[DFT-PBE] Si₅C₃Ge₂ (R3m, No. 160): lattice constant a = 3.081 Å, lattice constant c = 50.52 Å, density = 3.859 g/cm³, mean distance to the nearest neighbour = 2.104 Å
[DFT-PBEsol] Cu₂TlSe₂ (I4/mmm, No. 139): lattice constant a = 3.782 Å, lattice constant c = 14.13 Å, density = 8.045 g/cm³, mean distance to the nearest neighbour = 2.618 Å, shortest distance from Tl to its first shell of neighbours = 3.334 Å, longest distance from Tl to its first shell of neighbours = 3.334 Å [measured: a = 3.857, c = 14.041 Å (300 K, powder X-ray diffraction)]
[DFT-PBEsol] diarsenic trisulfide (As₂S₃), two-dimensional structure: lattice constant a = 4.153 Å, lattice constant b = 11.38 Å, mean distance to the nearest neighbour = 2.267 Å, height between the outermost atoms = 2.673 Å
[DFT (r2SCAN)] Hg₂AuBi (F-43m, No. 216), at a pressure of 1.5 GPa: lattice constant a = 7.224 Å, density = 14.22 g/cm³, mean distance to the nearest neighbour = 3.128 Å, shortest distance from Au to its first shell of neighbours = 3.128 Å, longest distance from Au to its first shell of neighbours = 3.128 Å, change in volume = -2.272 %
[DFT-PBEsol] HfZr₂TiO₈ (P-42m, No. 111): lattice constant a = 5.036 Å, lattice constant c = 5.051 Å, density = 6.957 g/cm³, mean distance to the nearest neighbour = 1.992 Å, longest distance from Zr to its first shell of neighbours = 2.323 Å
[DFT-PBEsol] Au₈S (Immm, No. 71), relaxed from Immm: lattice constant a = 5.800 Å, lattice constant b = 7.316 Å, lattice constant c = 7.953 Å, density = 15.82 g/cm³, mean distance to the nearest neighbour = 2.510 Å, shortest distance from Au to another atom = 2.352 Å
[DFT-PBE] BaCo₂Sb₂ (P4/nmm, No. 129): lattice constant a = 4.576 Å, lattice constant c = 10.41 Å
[DFT-PBEsol] TiHfO₄ (Cmmm, No. 65), -1.6% equibiaxial strain in (001): lattice constant a = 6.516 Å, lattice constant b = 6.569 Å, lattice constant c = 3.128 Å, density = 7.203 g/cm³, mean distance to the nearest neighbour = 1.967 Å, shortest distance from O to its first shell of neighbours = 1.924 Å [measured: unstrained TiHfO4 (Pbcn): density 7.21 g/cm³]
[DFT-PBE] beta-lead(IV) oxide: lattice constant a = 5.084 Å, lattice constant c = 3.443 Å, density = 8.926 g/cm³, mean distance to the nearest neighbour = 2.207 Å, shortest distance from O to its first shell of neighbours = 2.207 Å, longest distance from O to its first shell of neighbours = 2.214 Å [measured: a = 4.958, c = 3.388 Å (powder), density 9.3 g/cm³ (specific gravity)]
[DFT-PBE] YScB₂O₆ (R-3, No. 148), +1% equibiaxial strain in (0001): lattice constant a = 4.942 Å, lattice constant c = 15.89 Å, density = 3.728 g/cm³, mean distance to the nearest neighbour = 1.558 Å, shortest distance from Sc to its first shell of neighbours = 2.143 Å, longest distance from Sc to its first shell of neighbours = 2.143 Å
[DFT-PBE] Ca3Cu2O4Cl2 (I4/mmm), -1% biaxial strain in the (001) plane: lattice constant a = 3.840 Å, lattice constant c = 22.43 Å, density = 3.837 g/cm³, mean distance to the nearest neighbour = 2.249 Å, shortest distance from O to its first shell of neighbours = 1.922 Å, longest distance from O to its first shell of neighbours = 1.922 Å [measured: unstrained Ca3Cu2O4Cl2 (I4/mmm): a = 3.861, c = 21.349 Å (powder X-ray diffraction)]
[DFT-PBE] PbCdSe2 (P3m1): lattice constant a = 4.422 Å, lattice constant c = 8.203 Å, density = 5.709 g/cm³, mean distance to the nearest neighbour = 2.756 Å
[DFT-PBEsol] LiMg₂ (P-3m1, No. 164), uniaxial strain ∥ [11-20]: +2.25%: lattice constant a = 3.124 Å, lattice constant c = 15.12 Å, density = 1.416 g/cm³, mean distance to the nearest neighbour = 3.061 Å, shortest distance from Li to its first shell of neighbours = 3.029 Å, longest distance from Li to its first shell of neighbours = 3.219 Å
[DFT-PBEsol] kesterite copper zinc tin selenide (I-4, No. 82): lattice constant a = 5.659 Å, lattice constant c = 11.32 Å, density = 5.747 g/cm³, mean distance to the nearest neighbour = 2.418 Å, shortest distance from Se to its first shell of neighbours = 2.384 Å, longest distance from Se to its first shell of neighbours = 2.591 Å [measured: a = 5.68, c = 11.36 Å, density 5.689 g/cm³ (tetragonal)]
[DFT-PBE] LuNiTl₄ (Cmcm, No. 63): lattice constant a = 3.854 Å, lattice constant b = 18.61 Å, lattice constant c = 8.542 Å
[DFT-PBEsol] calcium lanthanum sulphide (CaLa₂S₄) (I-42d, No. 122), -2% equibiaxial strain in (001): lattice constant a = 8.376 Å, lattice constant c = 8.713 Å, density = 4.848 g/cm³, mean distance to the nearest neighbour = 2.811 Å, shortest distance from La to its first shell of neighbours = 2.842 Å, longest distance from La to its first shell of neighbours = 3.016 Å [measured: unstrained CaLa2S4 (I-43d): density 4.524 g/cm³]